According to MGGAC, the Ba2SnBi2 (100) surface (space group P4/mbm, No. 127) (21.0 Å film) has a calculated band gap of 0.0 eV.

At the r²SCAN level, the Pt3Pd2Zn4 (11-20) surface (space group P-3m1, No. 164) (8.5 Å film) shows an E_vac − EF of 4.9 eV.

At the HSE level, the BaPd4Ge4 (001) surface (space group I4/m, No. 87) (9.5 Å film) shows an E_vac − EF of 4.6 eV.

At the PET-OMAD-S (machine-learned potential) level, Mg4ZnS3Se2 (space group Cm, No. 8) shows a θD from the mean sound velocity of 286.7 K.

According to GGA-PBEsol, Ti substituting for Au in L12 AuCu3 (space group Pm-3m) (1 in 8) (remark: doubtful) has a substitutional energy of 0.1 eV.

At the GGA-PBEsol level, WMo2O6 (space group P4_2/mnm, No. 136) shows a V/N of 11 Å3/atom.

At the r²SCAN level, the (110) surface of VPd2Zn (space group P4/mmm) (7.7 Å film) shows a net magnetization of 0.5 Bohr magnetons per atom.

According to r²SCAN+rVV10, BaCaCdPAs (space group Cmc2_1, No. 36) (remark: doubtful: it includes the strain energy of another functional's geometry) has a formation energy per atom of -1.2 eV/atom.

According to LDA (VWN), the (10-11) surface of hcp Sn (space group P63/mmc) (10.2 Å film) has a calculated band gap of 0.0 eV. Experiment gives bulk Sn (α (gray tin)) a band gap of 0.0 eV.

At the rev-vdW-DF2 level, a neutral missing calcium atom in Ca2RhPt3Sn4 (space group P-4m2, No. 115) (30-atom cell) shows a near-Fermi-level density of states (DOS, window half-width ≈ 0.4 eV) of 0.481 states/eV per atom.

At the HSE level, the (010) surface of Cd4HgSe2Te3 (space group R3m) (9.0 Å film) shows a calculated direct gap Eg,dir of 1.920 eV.

At the r²SCAN level, a (010) slab of Ga2PSb (about 7 Å thick ({11-20} on the underlying hexagonal axes), with In for the outermost Ga) shows an E_vac − EF of 4.3 eV.

According to mBJ, tellurium substituting for tin (3-fold site) in Sn3O4 (space group P2_1/c, No. 14) (1 in 12) has a calculated largest energy gap near the Fermi level of 1.285 eV and a calculated gap between the highest occupied and lowest unoccupied levels of 1.285 eV. In experiments on Sn3O4 (P21/c), the band gap is 2.61 eV (nanostructure, diffuse reflectance).

According to r²SCAN, gallium substituting for magnesium (site 1 of 2) in MgCdTe2 (space group R3m, No. 160) (1 in 8) has an a of 4.613 Å, a unit-cell edge length c of 45.02 Å, a ⟨d⟩ from the doped site to its 4 NNs of 2.823 Å and a relative variation of the volume per atom of 0.143 %.

According to mBEEF, the InTeS (010) surface (space group Cmcm, No. 63) (13.8 Å film) has a near-Fermi-level density of states (DOS, window half-width ≈ 0.2 eV) of 0.625 states/eV per atom.

According to MGGAC, UO2Cl2 (space group R-3m, No. 166) has an orientationally averaged effective hole mass (harmonic average) of 3.030 mₑ.

According to r²SCAN, the (010) surface of MoPt2Ge3 (space group Pmc21) (9.3 Å film) has an E_vac − EF of 4.3 eV.

According to GGA-PBEsol, the (11-20) surface of Ir2InO6 (space group P-31m) (10.2 Å film) (remark: doubtful) has an E_vac − EF of 5.7 eV.

At the HSE03 level, the CoNiAs (110) surface (space group F-43m, No. 216) (3.8 Å film) (remark: doubtful: it includes the strain energy of another functional's geometry) shows a surface energy of 1.4 J m⁻².

At the GGA-PBEsol level, the CaSn2 (11-20) surface (space group R-3m, No. 166) (8.8 Å film) shows a surface energy of 0.8 J m⁻².

According to r²SCAN, a neutral missing tantalum atom in Ta2Fe3Sn (space group P6_3/mmc, No. 194) (36-atom cell) has an avg. 1NN radial relaxation around the defect (+ outward, − inward) of 0.000 Å and a maximum displacement of a host atom from its unrelaxed position of 0.173 Å.

At the r²SCAN level, yttrium substituting for manganese in MnCo2Ge (space group Fm-3m, No. 225) (1 in 8) shows an a of 5.749 Å, a ⟨d⟩ from the doped site to its 8 NNs of 2.588 Å and a relative variation of the volume per atom of 3.395 %.

According to rVV10, Al substituting for Ge in CrCoGe (space group P63/mmc) (1 in 12) (remark: doubtful: it includes the strain energy of another functional's geometry) has a substitutional energy of -0.3 eV.

According to r²SCAN, the Fe2Al (110) surface (space group I4_1/amd, No. 141) (3.8 Å film) has a mean nearest-neighbour distance of 2.453 Å, a film thickness t from the outermost nuclear positions of 2.771 Å and a closest atom–atom distance of 2.276 Å.

At the DD-RSH-CAM level, CsKRb2Ca4As4 (space group I4mm, No. 107) shows a threshold energy for strong absorption (10 per micrometer) of 2.970 eV, a reflectance at 589 nm of 19.65 %, an optical constant n at 589 nm of 2.593, a k at 589 nm of 0.000, an optical constant n at 193 nm of 0.981 and a k at 193 nm of 1.563.

At the r²SCAN+rVV10 level, lead substituting for antimony in BaRh2Sb (space group R-3m, No. 166) (1 in 8) shows a near-Fermi-level density of states (DOS, window half-width ≈ 0.4 eV) of 0.444 states/eV per atom.

At the HSE level, the InAl4As4Sb (11-20) surface (space group R3m, No. 160) (6.2 Å film) shows a calculated band gap of 0.8 eV.

At the r²SCAN+SOC level, nitrogen substituting for carbon (next to 6 Ti) in Ti2W2AlC3 (space group P-6m2, No. 187) (5.56% N) shows a near-Fermi-level density of states (DOS, window half-width ≈ 0.4 eV) of 0.495 states/eV per atom.

At the vdW-DF-cx level, the La3Pd2Sn4 (010) surface (space group C2/m, No. 12) (4.7 Å film) (remark: doubtful: it includes the strain energy of another functional's geometry) shows a surface energy of 1.1 J m⁻².

According to GGA-PBEsol, the (110) surface of Ca2Ta2O7 (space group C2/m) (16.3 Å film) has an ionization potential of 6.6 eV.

According to r²SCAN, the K2Se5 (010) surface (space group C2/m, No. 12) (12.4 Å film) has a calculated direct gap Eg,dir of 1.019 eV.

According to HSE, the (100) surface of FeGe2 (space group I4/mcm) (11.6 Å film) has a near-Fermi-level density of states (DOS, window half-width ≈ 0.2 eV) of 0.290 states/eV per atom, a spin polarization near EF of -10.20 % and a largest single-site spin moment (m_max) of 2.699 Bohr magnetons.